Q: What does r2SCAN+U give for CoTcCl₆ [P4/n]?
A: The largest atomic moment is 2.58 μB, the magnetisation is 0.00 T and the lead of parallel spins over the best other order is -38.2 meV per magnetic atom.

Q: What does DFT-r2SCAN give for Cr₃IrO₇F [Amm2]?
A: The magnetic moment is 0.50 μB per atom.

Task: estimate the DFT-HSE06 result for Na₄CdS₃ [Imm2].
Answer: calculated least direct gap 3.01 eV and density 2.54 g/cm³

Q: What does DFT-r2SCAN give for Cs₂NaVO₄ [P2₁/m]?
A: The volume is 19.4 Å³ per atom.
In experiments on Cs2NaVO4 (P21/m), the volume is 20.14 Å³/atom (diffraction).

Task: estimate the BEEF-vdW result for LiOsO₄ [C2/m] (compare: mixture) (remark: relaxed again to a volume 10% larger than its try's).
Answer: formation energy in BEEF-vdW -1.243 eV per atom, spread of the formation energy over BEEF-vdW's ensemble 0.223 eV per atom, spread of the energy above the mixture of its competing phases 25 meV per atom and share of the ensemble in which it lies below the mixture of its competing phases 0.0 %

Q: What does DFT-r2SCAN give for Sr₁₁Cu₂S₇ [R3m]?
A: The volume is 31.2 Å³ per atom.

Task: estimate the DFT-HSE06 result for BeP2O4F4 [I-42d].
Answer: calculated least direct gap 8.30 eV

Task: estimate the PBEsol+DMFT at 600 K, paramagnetic result for Suzuki-type Li₆FeCl₈.
Answer: largest instantaneous local moment along one axis by DMFT 3.88 μB, paramagnet's largest lasting local moment along one axis by DMFT 3.9 μB and gap of the paramagnet by DMFT 4.2 eV

Q: What does DFT-r2SCAN give for Na₇Ge₂SbO₁₀ [C2/m]?
A: The volume is 10.9 Å³ per atom.

Q: What does DFT-HSE06 give for RbBaLuF₆ [P-6]?
A: The magnetic moment is 0.00 μB per atom.

Q: What does DFT-r2SCAN give for RhSn₄ [P4/mmm]?
A: The volume is 24.5 Å³ per atom.

Task: estimate the DFT-HSE06 result for Zn₃SnO₂N₂ [Pm].
Answer: calculated least direct gap 0.84 eV

Task: estimate the r2SCAN+rVV10 result for B₂SeS₂ [Cm].
Answer: density 2.19 g/cm³, energy above competing phases 27 meV/atom and cohesive energy 4.66 eV/atom

Task: estimate the DFT-r2SCAN result for Li₂Cu(CN)₃ [P3m1].
Answer: volume 13.0 Å³ per atom

Task: estimate the DFT-PBE result for Li₂BaGeSe₄ [I-42m] (spin polarisation off).
Answer: volume 26.3 Å³ per atom

Task: estimate the r2SCAN0 result for LiCaF₃ [C222₁].
Answer: calculated band gap 10.60 eV

Q: What does r2SCAN+rVV10 give for EuB2O3F2 [P63cm] (remark: the magnetic order is undecided)?
A: The largest atomic moment is 6.81 μB, the magnetisation is 1.05 T and the lead of parallel spins over the best other order is 0.0 meV per magnetic atom.

Task: estimate the DFT-HSE06 result for Sr₂NbO₃N [Cmcm].
Answer: calculated least direct gap 1.51 eV

Task: estimate the the spins' linear response (PBE+U, then classical Monte Carlo) result for CaCu5-type GdCo₅ (transition: Curie).
Answer: Curie temperature by linear response 1132 K
When it is measured, the Curie temperature is 1014 K.

Task: estimate the r2SCAN+rVV10 result for VO(OH) [Pca21].
Answer: magnetic moment 0.50 μB per atom

Task: estimate the PBEsol, harmonic result for Ni₂₀Be₃B₆ [Fm-3m] (element: Be).
Answer: lowest optical phonon at Γ (negative if imaginary) by PBEsol 127 cm⁻¹, highest phonon at Γ without the LO shift by PBEsol 607 cm⁻¹, lowest phonon among the waves that double the cell (negative if imaginary) by PBEsol 84 cm⁻¹, most imaginary phonon (negative, or 0 if there is none) by PBEsol 0 cm⁻¹, top of the phonon spectrum by PBEsol 609 cm⁻¹ and mean phonon frequency by PBEsol 297 cm⁻¹

Q: What does DFT-r2SCAN give for Li₃SbSe₃ [R3c]?
A: The magnetic moment is 0.00 μB per atom.

Q: What does r2SCANh give for RbLiHfO₃ [Cmcm]?
A: The magnetic moment is 0.00 μB per atom.

Task: estimate the DFT-r2SCAN result for NbCoRhAl [F-43m].
Answer: formation energy -0.61 eV per atom

Q: What does DFT-r2SCAN give for PbSbO₂I [Cmcm]?
A: The electronic permittivity by r2SCAN is 6.50.

Q: What does DFT-PBE give for ReRuBe₂Si₂ [P4mm]?
A: The magnetic moment is 0.00 μB per atom.

Q: What does DFT-PBEsol give for UPt₂Si₂ [P4/nmm]?
A: The formation energy is -0.76 eV per atom.

Task: estimate the r2SCAN+rVV10 result for KNaCrCl₄ [P2₁].
Answer: magnetic moment 0.00 μB per atom

Task: estimate the DFT-r2SCAN result for Ba(CN)₂ [Pnma].
Answer: formation energy -0.45 eV per atom
In the lab, Ba(CN)2 (phase not stated) shows a formation enthalpy of -48.3 kcal/mol.

Task: estimate the r2SCANh result for ZnSnAsP [I2₁2₁2₁].
Answer: formation energy -0.28 eV per atom

Q: What does DFT-r2SCAN give for Ba₂SrWO₆ [F-43m]?
A: The calculated band gap is 3.13 eV.

Task: estimate the DFT-r2SCAN result for Li₂In₃ [I4/mmm].
Answer: formation energy -0.26 eV per atom